Formula  Symmetry  System  Method  Volume per atom [Å^3/atom]  experiment
cesium silver bismuth bromide double perovskite  -  at 4 GPa  BLYP  34.9  -
Ta2VSi6  C222  -  DFT (PBEsol)  13.7  -
AlNbO$_{4}$ (aluminum niobate)  I-4m2  +1% biaxial strain in the (001) plane  r2SCAN meta-GGA  11.5  -
TiHg  P4/mmm  -  MACE-MPA-0 (machine-learned potential)  18.8  volume = 18.29 Å³/atom (diffraction)
Y$_{3}$Ru$_{2}$Ni  P4/mmm  -  HSE06 hybrid DFT  19.3  -
Hf$_{4}$IrAu  P4/mmm  -  DFT (PBEsol)  19.1  -
Sr$_{2}$CdH$_{6}$  Fm-3m  -  PET-OMAD-S (machine-learned potential)  12.4  -
MnFeAl  P4/nmm  -  DFT (PBEsol)  11.4  -